DFT results

Q: What does r2SCAN+rVV10 give for ZrCo₆Si₂Ge₄ (P-6m2) (remark: doubtful: it includes the strain energy of another functional's geometry)?
A: The energy of mixing from ZrCo6Ge6 and ZrCo6Si6 in the P6/mmm structure is -0.964 meV/atom.

Task: estimate the DFT (PBE) result for the (1 1 0) face of MgGeP₂ (I-42d) (8.2 Å film).
Answer: surface energy 0.69 J/m²

Task: estimate the PBE+D2 result for the (1 1 0) face of zinc-blende InSb (F-43m) (11.4 Å film) (remark: doubtful: it includes the strain energy of another functional's geometry).
Answer: surface energy 0.52 J/m²

Task: estimate the HSEsol result for ordered Pb₂Hf₀.₅Ti₀.₅SnO₆ (I4mm) (remark: doubtful: it includes the strain energy of another functional's geometry).
Answer: energy of mixing from Pb2TiSnO6 and Pb2HfSnO6 in the P4mm structure -0.082 meV/atom

Task: estimate the DFT (PBEsol) result for the (11-20) face of ZnGeN₂ (P3m1) (6.4 Å film).
Answer: electron affinity 4.87 eV

Task: estimate the DFT (PBEsol) result for the (10-10) surface of WN (P63/mmc) (7.3 Å film).
Answer: work function 4.76 eV
When WN (phase not stated) is measured, the work function is 5 eV (capacitor top electrode material).

Task: estimate the DFT (r2SCAN) result for a vanadium atom occupying a W lattice site in ordered W₀.₅Mo₀.₅O₃ (P4mm) (1 in 4) (remark: doubtful: the cell's symmetry or starting geometry may have kept it from a lower structure).
Answer: net spin moment of the cell 0.111 μB and largest spin moment on one atom 0.014 μB

Q: What does DFT (PBE) give for the (11-20) face of CuPt-ordered Ga₀.₅Al₀.₅As (12.1 Å film)?
A: The electron affinity is 4.20 eV.

Q: What does PET-OMat-S (machine-learned potential) give for BiSbSe₃ (R3m) (remark: doubtful: it includes the strain energy of another functional's geometry)?
A: The formation energy is -0.31 eV per atom.

Q: What does DFT (PBE) give for ZrMoN₂ (P-6m2) (remark: doubtful: it includes the strain energy of another functional's geometry)?
A: The formation energy is -0.94 eV per atom.

Task: estimate the SCAN result for a neutral Si vacancy in Co3NiSi8 (Pm-3m) (24-atom cell).
Answer: density of states within about 0.4 eV of the Fermi level 0.350 states/eV per atom

Task: estimate the DFT (PBEsol) result for the (11-20) face of PbGe (P3m1) (3.9 Å film).
Answer: surface energy 0.47 J/m²

Q: What does DFT (r2SCAN) give for the (11-20) surface of CoNiCu2Al6 (P3m1) (8.1 Å film) (remark: doubtful)?
A: The density of states within about 0.2 eV of the Fermi level is 0.378 states/eV per atom.

Task: estimate the BLYP result for YTiSi (P4/nmm) (remark: doubtful: it includes the strain energy of another functional's geometry).
Answer: formation energy -0.59 eV per atom

Task: estimate the DFT (PBEsol) result for the (1 1 1) face of bcc Fe (Im-3m) (7.2 Å film).
Answer: surface energy 3.20 J/m²
Measurements on Fe (Im-3m) find a mean surface energy of 1.95 J/m².

Task: estimate the DFT (PBE) result for Al (C2/m).
Answer: volume 16.5 Å³ per atom
In the lab, Al (Fm-3m) shows a volume of 16.41 Å³/atom (diffraction).